Calculations on SiAsS (space group P-1) (-1.2% uniaxial strain along [100]) with DD-r2SCANH yield a theoretical band gap of 2.4 eV.
With rev-vdW-DF2, we obtain for rhombohedral C1 Cd1 N2 (space group R-3m, rhombohedral) (under biaxial strain of +1% in the (0001) plane) a volume of 14 Å³ per atom. Measurements on unstrained C1 Cd1 N2 (R-3m) find a volume of 13.10 Å³/atom (diffraction).
With vdW-DF3-opt1, we obtain for tetragonal In1 Ir2 Zr1 (space group P4/mmm, tetragonal) (remark: doubtful) a mean Fermi velocity of 5.530 10⁵ m/s.
With rev-vdW-DF2, we obtain for cubic Rh1 Sc1 Te1 (space group F-43m, cubic) (biaxially strained by +2.25% in the (001) plane, cell otherwise fixed) (remark: without LO-TO splitting) a highest zone-center phonon frequency of 202 cm⁻¹.